DFT results

- SrLaBrF4 (R3m): r2SCAN+D3 V/N 17.7 Å³ per atom
- C15 LaRu2: r²SCAN V/N 18.8 Å³ per atom; vs experiment: volume 19.05 Å³/atom (diffraction)
- KBa2VO5 (potassium barium vanadium oxide) (No. 9): r²SCAN V/N 17.4 Å³ per atom
- matlockite-type calcium fluorobromide: r2SCAN+rVV10 V/N 19.8 Å³ per atom
- Pd-Au-Ga compound PdAuGa2 (No. 4): PBE V/N 16.4 Å³ per atom
- Bi2MgTiO6 (bismuth magnesium titanate) (No. 107): r2SCAN+rVV10 V/N 12.9 Å³ per atom
- PrCoSi2 (praseodymium cobalt silicide) (No. 63): r²SCAN V/N 17.4 Å³ per atom
- ThNI (thorium nitride iodide) (No. 129): r2SCAN+D4 V/N 26.5 Å³ per atom